Computed values

Compound & Symmetry & System & Method & Result & experiment \\
\hline
trigonal Cr2V3Se6 & P-31m, No. 162 & - & r²SCAN & calculated minimum direct band gap 0.46 eV & - \\
1T-Sc2CCl2 & - & - & diffusion Monte Carlo on cohesion (with LDA's fixed nodes) & E_coh (DMC) 5.35 eV per atom & - \\
tetragonal Hf6InPb & P4/mmm, No. 123 & - & r²SCAN & calculated band-gap energy 0.00 eV & - \\
cubic Ba2LuRuO6 & Fm-3m, No. 225 & - & r²SCAN & density ρ 7.56 g cm⁻³; ΔE vs. competing phases -78 meV/atom; cohesive energy (E_coh) 5.94 eV per atom & - \\
orthorhombic Li2FeVO4 & C2221, No. 20 & - & r²SCAN & net magnetization 0.00 μB per atom & - \\
orthorhombic Pb2FeNbO6 & Amm2, No. 38 & - & r2SCAN+U & volume per atom 13.2 Å^3/atom & - \\
monoclinic YNbO4 (yttrium niobate) & P2/c, No. 13 & - & PBEsol, at 300 K with vibrations & atomic volume at 300 K with phonon contributions (PBEsol) 12.15 Å^3/atom & YNbO4 (C2/c): volume = 12.22 Å³/atom (diffraction) \\
tetragonal AgGaS2 (AGS) & P-4m2, No. 115 & - & HSE06 & volume per atom 21.7 Å^3/atom & AgGaS2 (I-42d): volume = 21.30 Å³/atom (diffraction) \\
trigonal LuCuTe2 & P3m1, No. 156 & - & HSE06 & calculated minimum direct band gap 2.18 eV & - \\
tetragonal NiIrP & P4/nmm, No. 129 & - & r²SCAN & E_f -0.43 eV per atom & - \\
orthorhombic Cu2CoO3 & Cmc21, No. 36 & - & r²SCAN & calculated band-gap energy 0.00 eV & Cu2CoO3 (Pmmn): band gap = 1.34 eV (nanostructure, diffuse reflectance) \\
monoclinic NaNiTiCl7 & C2/m, No. 12 & - & PBE & density ρ 1.96 g cm⁻³; ΔE vs. competing phases 89 meV/atom; cohesive energy (E_coh) 3.42 eV per atom & - \\
rhombohedral AlCrO3 & R3c, No. 161 & - & PBE & elastic shear modulus 125 GPa; Young's modulus 314 GPa & - \\
monoclinic soda ash & - & spin-paired calculation & r²SCAN & E_f -1.88 eV per atom & Na2CO3 (C2/m): formation enthalpy = -1131 kJ/mol (298 K) \\
hexagonal Sc3Zr3C2S4 & P-6m2, No. 187 & - & r²SCAN & volume per atom 16.2 Å^3/atom & - \\
hexagonal LaCdSi & P-6m2, No. 187 & - & r²SCAN & net magnetization 0.00 μB per atom & - \\
monoclinic Ba5MoSi2O12 & C2, No. 5 & - & r²SCAN & E_f -3.04 eV per atom & - \\
tetragonal La4Mo2O9 & I-4, No. 82 & - & PBE & density ρ 6.09 g cm⁻³; ΔE vs. competing phases 44 meV/atom; cohesive energy (E_coh) 6.71 eV per atom & - \\
orthorhombic LiTi2O4 & Imm2, No. 44 & element: Li & r²SCAN & average binding energy Eb of Li in the voids of the host lattice 1.53 eV per atom; average lithium insertion voltage 1.53 V; volume expansion upon Li insertion -0.4 %; energy above the convex hull of competing phases when fully loaded with lithium -18 meV/atom; maximum lattice strain upon complete lithium intercalation 6.6 % & - \\
tetragonal Rh2MnSb & - & - & r²SCAN & μ₀H_A (r²SCAN) -1.2 T; magnetic hardness parameter κ (r2SCAN) 0.00; magnetic energy product limit calculated with r²SCAN 0 kJ/m³; magnetization μ_0M (r2SCAN) 0.85 T & - \\
monoclinic Be6B2O9 & P21, No. 4 & compare: mixture & LDA & band gap calculated within the local density approximation 7.43 eV & - \\
RbCu2VS4 & Ama2 & - & PBE & density ρ 3.40 g cm⁻³; ΔE vs. competing phases -16 meV/atom; cohesive energy (E_coh) 4.03 eV per atom & - \\
CdMnSe2 & P3m1 & - & r²SCAN & net magnetization 0.00 μB per atom & - \\
rhombohedral BAsO3 & R3, No. 146 & - & r²SCAN & calculated minimum direct band gap 5.32 eV & - \\